We ran LAK on hexagonal La2O2S (space group P-3m1) (+4.5% shear strain between [11-20] and [1-100]) and found that its theoretical smallest direct gap is 3.745 eV.
When a two-dimensional structure of Mg2SnBr6 (+0.8% in-plane biaxial strain) is calculated with GGA-PBE, the electron affinity is 3.3 eV.
When 2H-WSSe is calculated with rev-vdW-DF2 (remark: doubtful: it includes the strain energy of another functional's geometry), the energy of formation is -0.7 eV/atom.
We ran GGA-PBE on ordered Sn0.75Si0.25 (space group P3m1) and found that its density is 4.950 g/cm³, its mean distance to the nearest neighbour is 2.710 Å, its lattice constant a is 4.481 Å, its lattice constant c is 22.23 Å and its mean distance from the Sn site to its 4 nearest neighbours is 2.780 Å.
When ordered Sn0.2Si0.8C (space group I-4m2) (at 15 GPa) is calculated with HSEsol, the theoretical smallest direct gap is 1.968 eV.
We ran GGA-PBEsol on ordered Al0.5In0.5GaO3 (space group Cm) and found that its energy of formation is -2.1 eV/atom.
When HfTiAg (space group I4mm) ((100) biaxial strain, ε = +1%) is calculated with r²SCAN, the density of states within about 0.2 eV of the Fermi level is 0.430 states/eV per atom and the mean Fermi velocity is 4.432 10⁵ m/s.
When SnCSi6 (space group P-42m) ((001) biaxial strain, ε = -1%) is calculated with DFT-LDA, the theoretical band gap is 0.0 eV.
We ran GGA-PBEsol on ZrTa7C8 (space group I4/mmm) ((001) biaxial strain, ε = +1.2%) and found that its lattice constant a is 4.526 Å, its lattice constant c is 17.77 Å, its density is 13.27 g/cm³, its mean distance to the nearest neighbour is 2.212 Å, its shortest distance from Ta to its first shell of neighbours is 2.192 Å and its longest distance from Ta to its first shell of neighbours is 2.263 Å.
We ran r²SCAN on a two-dimensional structure of HfSnS2Se2 (uniaxial Δa/a0 = +1%, with a the shortest lattice vector) and found that its energy relative to the unstrained cell is 0.958 meV/atom and its uniaxial stress, positive in tension is 0.722 N/m.
When rock-salt InN is calculated with SevenNet-0 (machine-learned potential) (remark: without LO-TO splitting), the top optical phonon is 267 cm-1. In the lab, InN (F-43m) shows a highest zone-centre phonon of 457 cm⁻¹ (film, Raman scattering).
We ran GGA-PBEsol on ordered Mg0.5Zn0.5HF (space group Cmmm) (remark: without LO-TO splitting) and found that its top optical phonon is 1471 cm-1.